Calculated properties

Ag<sub>2</sub>ZnSiS<sub>4</sub> in Pc, No. 7, holes
functional: HSE06 + spin-orbit coupling
largest ratio of power factor to scattering time at room temperature with a thermopower of at least 100 μV/K in magnitude: 8.7 ×10¹⁰ W/(m K² s)

Ba<sub>3</sub>Sn<sub>2</sub>P<sub>4</sub> in P2<sub>1</sub>/c, No. 14
functional: r2SCAN and r2SCAN+rVV10
static ε<sub>r</sub>: 17.4

double perovskite yttrium nickel manganite
functional: r2SCAN+U
c<sub>V</sub>(298 K): 0.495 J g⁻¹ K⁻¹

Cu<sub>6</sub>TaVS<sub>8</sub> in P-4m2, No. 115
functional: r²SCAN
peak electromechanical coupling k² of the shear thickness mode: 0.8 %
maximum clamped-film piezoelectric constant e<sub>31</sub>,f: 0.13 C m⁻²
highest figure of merit for piezoelectric energy harvesting: 0.31 GPa

HgZnS2 in Pna21
functional: r²SCAN
root-mean-square displacement of Hg along one axis at 0 K: 0.045 angstrom
root-mean-square displacement of Zn along one axis at 0 K: 0.049 angstrom
root-mean-square displacement of S along one axis at 0 K: 0.051 angstrom

CdZnTe2 in Cm
functional: r²SCAN
remark: signs depend on the cell's orientation
second-harmonic generation coefficient d11: 64.3 pm/V
second-harmonic generation coefficient d32: -53.5 pm/V
second-harmonic generation coefficient d13: -39.4 pm/V
second-harmonic generation coefficient d33: 32.7 pm/V
second-harmonic generation coefficient d12: -25.8 pm/V
second-harmonic generation coefficient d31: 25.8 pm/V

Ca(OH)Cl in P63mc
functional: r²SCAN
static ε<sub>r</sub>: 6.7

AuAlTe<sub>2</sub> in Ibam, No. 72
functional: HSE06 + spin-orbit coupling
thermoelectric power of the undoped crystal at 900 K: -161 μV/K

Hf<sub>4</sub>AlSnC<sub>2</sub> in P-6m2, No. 187
functional: PBEsol + spin-orbit coupling
ρ(300 K): 17.0 μΩ-cm

PrSn<sub>2</sub> in Cmmm, No. 65
functional: r²SCAN
temperature coefficient of resistivity at room temperature: 0.34 % per K
77 K resistivity: 6.4 μΩ-cm
300 K resistivity of a 8 nm line along the most conductive of the three axes: 44 μΩ-cm
current-weighted average electron MFP ⟨ℓ⟩ at room temperature: 6.7 nm
Drude scattering time τ at room temperature: 8.3 fs
κ<sub>e</sub> (Wiedemann–Franz, 300 K): 24 W/m·K

barium zirconium oxide in I4/mcm, No. 140, holes
functional: HSE06 + spin-orbit coupling
Seebeck coefficient at 600 K and a carrier concentration of 1e+18 cm⁻³: 813 μV/K
Seebeck coefficient at 600 K and a carrier concentration of 1e+19 cm⁻³: 615 μV/K
Seebeck coefficient at 600 K and a carrier concentration of 1e+20 cm⁻³: 417 μV/K
Seebeck coefficient at 600 K and a carrier concentration of 1e+21 cm⁻³: 221 μV/K

SnSi<sub>2</sub>O<sub>6</sub> in C2/c, No. 15, at 300 K
functional: r²SCAN
κ<sub>L</sub>: 13 W/m·K
monoisotopic lattice thermal conductivity: 13 W/m·K
κ<sub>L</sub> at 100 nm grain size: 7.3 W/m·K
lattice thermal diffusivity: 5.9 mm²/s
volumetric heat capacity at constant volume: 2.18 MJ/(m³ K)
mode-heat-capacity-weighted average anharmonic linewidth as a percentage of frequency: 1.2

CsCl-type barium monoselenide
functional: r2SCAN+rVV10
cell volume per atom: 30.9 Å3/atom
lab value: BaSe (Fm-3m): volume 35.94 Å³/atom (diffraction)

K3Au3As2 in R-3m, at 300 K
functional: r2SCAN+rVV10
a-axis lattice thermal conductivity of a single 100 nm grain: 0.55 W/m·K
lattice contribution to the thermal conductivity along b within one grain of size 100 nm: 0.55 W/m·K
lattice thermal conductivity along the c axis within a single 100 nm grain: 0.47 W/m·K

YIn<sub>3</sub>S<sub>6</sub> in P2<sub>1</sub>/m, No. 11, at 300 K
functional: r²SCAN
κ<sub>L</sub>: 1.6 W/m·K
monoisotopic lattice thermal conductivity: 1.6 W/m·K
κ<sub>L</sub> at 100 nm grain size: 1.2 W/m·K
lattice thermal diffusivity: 0.91 mm²/s
volumetric heat capacity at constant volume: 1.76 MJ/(m³ K)
mode-heat-capacity-weighted average anharmonic linewidth as a percentage of frequency: 3.6

ZnSb<sub>2</sub>F<sub>8</sub> in C2/m, No. 12
functional: r2SCAN and r2SCAN+rVV10
static ε<sub>r</sub>: 12.5

C<sub>4</sub>H<sub>3</sub>KN<sub>2</sub>O<sub>4</sub> in C2/c, No. 15
functional: r2SCAN+rVV10
phonon cutoff frequency: 3158 cm⁻¹
mean phonon frequency: 853 cm⁻¹
Debye temp. (from avg. phonon frequency): 1636 K
largest frequency gap in the phonon band structure: 1248 cm⁻¹
ZPE: 158.6 meV per atom
c<sub>V</sub>(298 K): 0.946 J g⁻¹ K⁻¹

NdYbS<sub>3</sub> in Cmcm, No. 63, at 600 K
functional: r²SCAN
heat-carrier mean free path (median): 7.5 nm
median group velocity of heat-carrying phonons: 2.0 km/s
τ<sub>median</sub> of heat-conducting phonons: 3.7 ps

NbTeS<sub>4</sub> in P-1, No. 2
functional: r2SCAN+rVV10 and r2SCAN
Fröhlich coupling constant α for holes: 0.619
stabilisation energy of the hole polaron: 13 meV
m* (hole polaron): 1.6 mₑ
average longitudinal optical (LO) phonon energy: 22 meV

monoclinic Cr<sub>3</sub>Te<sub>4</sub>
functional: r2SCAN+rVV10
phonon cutoff frequency: 233 cm⁻¹
mean phonon frequency: 138 cm⁻¹
Debye temp. (from avg. phonon frequency): 264 K
largest frequency gap in the phonon band structure: 33 cm⁻¹
ZPE: 25.6 meV per atom
c<sub>V</sub>(298 K): 0.251 J g⁻¹ K⁻¹

CoNiSi<sub>4</sub> in P4/mmm, No. 123
functional: r²SCAN
∂P<sub>a</sub>/∂T at constant strain at room temperature: 4.6 MPa/K
b-axis thermal pressure coefficient at room temperature: 4.6 MPa/K
temperature derivative of thermal pressure in the c direction at room temperature: 4.5 MPa/K

Li<sub>3</sub>VO<sub>4</sub>·8H<sub>2</sub>O in P1, No. 1
functional: HSE06
high-frequency dielectric constant: 2.31
refraction index: 1.52
refractive index anisotropy (Δn): 0.017
below-bandgap Fresnel reflectance: 0.043
electronic polarisability: 19.8 Å³ per formula unit

Ba<sub>2</sub>CaIn<sub>2</sub>O<sub>6</sub> in I4/mmm, No. 139
functional: HSE06
high-frequency dielectric constant: 3.88
refraction index: 1.97
refractive index anisotropy (Δn): 0.056
below-bandgap Fresnel reflectance: 0.106
electronic polarisability: 20.5 Å³ per formula unit

gallium(III) antimonide
functional: r2SCAN + spin-orbit coupling
remark: The undoped crystal's own electrons and holes change the coefficient by 10 μV/K or more up to 10¹⁸ per cm³ at 600 K and up to 10¹⁹ at 900 K, and the second set's often at heavier doping and lower temperature too. Those values, of which some even have their sign reversed, hang on the gap, and on giving electrons and holes the same relaxation time. r2SCAN usually makes a gap too narrow. HSE06 gives these bands a gap of 0.66 eV
intrinsic σ/τ at room temperature: 0.0025 ×10¹⁸ per Ω m s
intrinsic σ/τ at 600 K: 0.12 ×10¹⁸ per Ω m s
intrinsic σ/τ at 900 K: 0.72 ×10¹⁸ per Ω m s